Simulation summary

hexagonal AgGe [P6/mmm] was studied in WC (remark: doubtful), where its average DOS within approximately ±0.2 eV of the Fermi level equals 0.470 states/eV per atom.
tetragonal Rh<sub>2</sub>CrCa [P4/mmm] was studied in r²SCAN, where its volume equals 16 A^3/atom.
In experiments on FeNaO2 (R-3m), a = 3.025, c = 16.094 Å (alpha, layered rhombohedral, 298 K, hexagonal setting, powder neutron diffraction). In experiments on FeNaO2 (phase not stated), the density is 4.05 g/cm³. O3-type FeNaO<sub>2</sub> was studied in r²SCAN (remark: not the ground state), where its density ρ equals 4.376 g cm⁻³, its average distance from each atom to its closest neighbor equals 2.129 angstrom, its length of lattice vector a equals 3.017 angstrom, its c lattice constant equals 16.01 angstrom and its average distance from the Fe site to its 6 nearest neighbors equals 2.055 angstrom.
Hg3ZnSe3Te [Pmm2] was studied in Stillinger-Weber (force field) (remark: without LO-TO splitting), where its highest-frequency Γ mode without LO–TO splitting equals 299 cm-1.